Simulation summary

* SiSe₂ [I4̄2d]: DFT (LDA) cell volume per atom 24.2 Å^3/atom [experimental value: SiSe2 (Ibam): volume 28.28 Å³/atom (diffraction)]
* V₂WC₃ [P6̄2c]: DFT-PBEsol cell volume per atom 9.5 Å^3/atom
* SnSiGe2 [P3m1]: DFT-PBE cell volume per atom 25.8 Å^3/atom
* Zn₃SSe₂ [P3m1]: Stillinger-Weber (force field) cell volume per atom 21.9 Å^3/atom
* Y2ZnCu [Fm-3m]: DFT-PBE cell volume per atom 22.0 Å^3/atom
* ZnIn₂Te₄ [I4̄2m]: DFT (r2SCAN) cell volume per atom 34.5 Å^3/atom
* CdHg₅Te₆ [P1]: PET-OMAD-S (machine-learned potential) cell volume per atom 29.9 Å^3/atom
* BaSc₂ZrO₆ [Pmc2₁]: DFT-PBEsol cell volume per atom 12.6 Å^3/atom
* SiSn [P-6m2]: PET-OMat-S (machine-learned potential) cell volume per atom 27.9 Å^3/atom
* In₂AlAs₂Sb [Imm2]: DFT (r2SCAN) cell volume per atom 28.7 Å^3/atom
* VCoB₂ [I4̄m2]: DFT (r2SCAN) cell volume per atom 8.3 Å^3/atom
* Zn3Hg3S4Se2 [P1]: PET-OMAD-S (machine-learned potential) cell volume per atom 23.1 Å^3/atom
* CoAl [R3̄m]: DFT-PBE cell volume per atom 12.4 Å^3/atom
* marcasite FeTe2 [Pnnm]: DFT-PBEsol cell volume per atom 20.4 Å^3/atom [experimental value: volume 21.44 Å³/atom (diffraction)]
* SnGeSi₄ [Imm2]: DFT-PBEsol cell volume per atom 22.7 Å^3/atom
* TiGeSi [P2/c]: DFT-PBE cell volume per atom 15.2 Å^3/atom
* 1T-VS2 [P-3m1]: rev-vdW-DF2 cell volume per atom 16.7 Å^3/atom
* tetragonal HfO₂: DFT-PBE cell volume per atom 11.2 Å^3/atom [experimental value: HfO2 (P21/c): volume 11.53 Å³/atom (diffraction)]
* MgTiO₃ [P4mm]: DFT-PBEsol cell volume per atom 12.2 Å^3/atom [experimental value: MgTiO3 (R-3): volume 10.25 Å³/atom (diffraction)]
* Li2TaNbO6 [R3]: SevenNet-0 (machine-learned potential) cell volume per atom 11.0 Å^3/atom
* Sb₈S₆Te₅Se [Pm]: MACE-MPA-0+D3(BJ) (machine-learned potential) cell volume per atom 28.5 Å^3/atom
* L12 AgPt3 [Pm-3m]: DFT-PBEsol cell volume per atom 15.3 Å^3/atom [experimental value: volume 14.83 Å³/atom (diffraction)]
* SrHBr [P4/nmm]: DFT-PBEsol cell volume per atom 20.8 Å^3/atom [experimental value: volume 21.99 Å³/atom (diffraction)]
* graphite (C) [P6₃/mmc]: r2SCAN+rVV10 cell volume per atom 8.7 Å^3/atom [experimental value: volume 8.82 Å³/atom (diffraction)]